VIn$_2$Se$_4$ (P-3m1) by PBEsol with ACBN0's U's → average p-shell U value of the most electronegative anion from the ACBN0 functional 4.7 eV
AgMnF6 (P-1) by r2SCAN → ρ 4.54 g/cm³, signed distance to the hull of all other phases (positive above) -53 meV atom⁻¹, cohesive energy per atom 3.58 eV/atom
BaP$_3$ (P2$_1$/c) by r2SCAN → shear elastic modulus 25 GPa, Young's modulus (Y) 62 GPa
α-AlO$_2$H by r2SCAN+rVV10 → shear elastic modulus 124 GPa, Young's modulus (Y) 296 GPa [experiment: shear modulus = 117.2 GPa (by Brillouin spectroscopy, on a single crystal)]
RhScSe (F-43m) by r2SCAN → ρ 6.81 g/cm³, signed distance to the hull of all other phases (positive above) 213 meV atom⁻¹, cohesive energy per atom 5.17 eV/atom, density of states at the Fermi level 0.01 per eV per atom
MoPbF$_6$ (P-1) by HSE06 → calculated electronic band gap 2.20 eV
SnHfO$_4$ (Cmmm), (1 1 0)-oriented surface by r2SCAN → surface energy σ 1.45 J m-2
Mg2GeSiN4 (I-42m) by HSE06 → calculated electronic band gap 3.55 eV
Fe$_9$Ge (C2/m) by r2SCAN → shear elastic modulus 82 GPa, Young's modulus (Y) 212 GPa
Zn$_{12}$Pd$_3$Mn (P4/mmm) by r2SCAN → volume 13.9 A^3/atom
alpha-Ta$_3$Ge, (3 1 0)-oriented surface by r2SCAN → surface energy σ 2.48 J m-2
Fe3Pt4Cu (P4/mmm) by r2SCAN → volume 13.8 A^3/atom
Pb$_3$Gd$_5$ (P6$_3$/mcm) by r2SCAN → largest local moment 7.41 Bohr magnetons, magnetisation μ$_{0M}$ 1.81 T, abs((N_↑ − N_↓)/(N_↑ + N_↓)) at E$_F$ 80 %, energy by which FM order is favored over the best competing order 33 meV per magnetic atom
GeSb4Se7 (P-3m1) by HSE06 with spin-orbit coupling → calculated electronic band gap 0.00 eV
Ni$_7$Mg$_2$ (C2/m), (0 2 1)-oriented surface by PBEsol → electron work function 4.45 eV
Y$_3$Gd$_5$O$_{12}$ (I2$_1$2$_1$2$_1$) by a test of r2SCAN's magnetic order (no splitting calculated) (remark: not an altermagnet) → HSE06 mean altermagnetic band splitting 0.000 eV